Calculated properties

AgCuGa2Pt4 [Cmmm, no. 65]
functional: PET-OMat-S (machine-learned potential)
remark: doubtful: the cell and its end members may not have kept one structure
enthalpy of mixing ΔH_mix from the I4/mmm end members Pt2CuGa and Pt2AgGa: 9.558 meV per atom

BaFe2C2 [I4/mmm]
functional: SOGGA
ΔHf: -0.11 eV per atom

MgY2Rh [P4/mmm]
functional: LDA
average volume per atom: 22.5 A^3/atom

Sr2CrTaO6 [I4/m]
functional: WC
remark: not the ground state; doubtful: it includes the strain energy of another functional's geometry
ΔHf: -2.89 eV per atom

Ba3Hf3P4Sb2 [P-1, no. 2]
functional: r²SCAN
density of electronic states g(E) within roughly 0.4 eV on either side of the Fermi level: 0.203 states/eV per atom

zinc-blende SeZn [F-43m, no. 216], -3% strain applied along the [111] axis
functional: r²SCAN
average volume per atom: 22.4 A^3/atom
measured: unstrained SeZn (F-43m): volume = 22.76 Å³/atom (diffraction)

B8 BaO, initial structure: P63/mmc
functional: HSE06
calculated bandgap: 3.78 eV
measured: BaO (phase not stated): band gap = 3.98 eV (2 K, direct, at X)

RbZnP [P-6m2]
functional: PET-OMat-S (machine-learned potential)
remark: without LO-TO splitting
top zone-centre optical mode: 298 cm^-1

Al2SeSi [I-42d, no. 122]
functional: r²SCAN
lattice parameter a: 5.703 Å
unit-cell parameter c: 11.53 Å
density ρ: 2.853 g/cm3
avg. NN distance rNN: 2.447 Å
average distance d_avg from Si to the 4 nearest atoms: 2.414 Å

AgBaGa3 [I4mm, no. 107], (001) in-plane biaxial strain of +2.4%
functional: HSE06
remark: without LO-TO splitting
top zone-centre optical mode: 167 cm^-1

PbSb2O6-type CaO6Sb2, (0001) in-plane biaxial strain of -4.5%
functional: mBJ
me*: 0.60 m0

AlCuTe2 [Pm, no. 6], under 2 GPa pressure
functional: r2SCAN+D3(BJ)
lowest Γ-point phonon frequency excluding acoustic modes (imaginary reported as negative): 28.27 cm^-1

Li2BaSnO4 [I-42m]
functional: RS-DDH
calculated bandgap: 5.39 eV

Al3Co [Cmcm, no. 63]
functional: SevenNet-0 (machine-learned potential)
remark: without LO-TO splitting
top zone-centre optical mode: 365 cm^-1

AlCuSe2 [P42/m, no. 84], (001) in-plane biaxial strain of +1.5%
functional: HSE06
calculated bandgap: 3.80 eV
measured: unstrained AlCuSe2 (chalcopyrite, I-42d): band gap = 2.7 eV (direct)

Cd5HgS2Te4 [P3m1, no. 156]
functional: PET-MAD-S 1.6 (machine-learned potential)
ΔHf: -0.55 eV per atom

Al7Ir [Cmmm, no. 65]
functional: r2SCAN+D3(BJ)+SOC
density of electronic states g(E) within roughly 0.2 eV on either side of the Fermi level: 0.313 states/eV per atom

CdSnAsSb [R3m], on the lattice of ZnSnAsSb
functional: r2SCAN+D3(BJ)
density of electronic states g(E) within roughly 0.2 eV on either side of the Fermi level: 0.037 states/eV per atom

Ca2AsSb2 [Immm]
functional: r2SCAN+SOC
calculated bandgap: 0.00 eV

Li3YP2 [P-3m1]
functional: mBEEF
ΔHf: -1.19 eV per atom

Ti4ZnInN2 [P-6m2]
functional: HSE06
average volume per atom: 13.6 A^3/atom

AlCu2OSe3Tl [P1, no. 1]
functional: SevenNet-0 (machine-learned potential)
lowest Γ-point phonon frequency excluding acoustic modes (imaginary reported as negative): 43.51 cm^-1

AlCo2Mn [P4/mmm, no. 123]
functional: GAM
remark: doubtful
ΔHf: -0.26 eV per atom
measured: AlCo2Mn (alloy, Pm-3m): formation enthalpy = -110.4 kJ/mol (298 K, high-temperature direct synthesis calorimetry)

MgTiZn [P4/nmm]
functional: HSE06
remark: without LO-TO splitting
top zone-centre optical mode: 281 cm^-1